V3Al3O8 (R3m, no. 160) was studied in DFT-r2SCAN, where its bulk elastic modulus equals 218 GPa. Within DFT-r2SCAN, Hf5RbN6 (P-6m2, no. 187) is found to have an area fraction of the dominant facet family in the Wulff shape of 78 % and a degree of elongation of the equilibrium particle shape of 1. Ta2CSeS (P6_3mc, no. 186) was studied in r2SCAN+rVV10, where its interlayer slip barrier per unit area equals 1.90 meV Å⁻² and its interlayer sliding barrier (at the harder gap if there are two) equals 1.90 meV Å⁻². As measured, As2O5 (P212121) has a volume of 12.07 Å³/atom (diffraction). As2O5 (P2_12_12_1, no. 19) was studied in r2SCAN+rVV10, where its volume per atom equals 12.1 Å^3/atom. RbBe2(BO3)F2 (R32) was studied in DFT-r2SCAN, where its self-trapping energy E_ST of a hole equals 1.13 eV and its energy of the self-trapped hole level above the valence band maximum equals 3.21 eV. Within DFT-r2SCAN, NaCoTiO4 (Pmmn) is found to have a formation energy from the elements of -2.32 eV/atom. A (310) slab of TcPtP8F24 (P-43m, no. 215) was studied in r2SCAN+rVV10 (remark: perhaps lowered by a distortion), where its surface energy per unit area equals 0.08 J/m². A (10-10) slab of MgSO3 (R-3, no. 148) was studied in DFT-r2SCAN, where its surface energy per unit area equals 0.44 J/m². Ge5Si11 (P1, no. 1) was studied in DFT-HSE06, where its theoretical VBM–CBM gap equals 1.07 eV. BeLa2O4 (I4/mmm, no. 139) was studied in DFT-HSE06, where its theoretical smallest direct gap equals 3.78 eV and its theoretical SOC-corrected band gap equals 3.43 eV. Within G0W0 from r2SCAN (with r2SCAN's spin-orbit coupling added), Sr4As2S (I-42d, no. 122) is found to have a theoretical direct bandgap E_g,dir (G0W0 with SOC) of 2.58 eV and a theoretical E_g,dir − E_g (G0W0+SOC) of 0.00 eV. Within the study of a magnetic slab (r2SCAN), Co3SeS5 (P2_1, no. 4) is found to have an increase in the most magnetic element's local moment at the surface of 0.03 μ_B.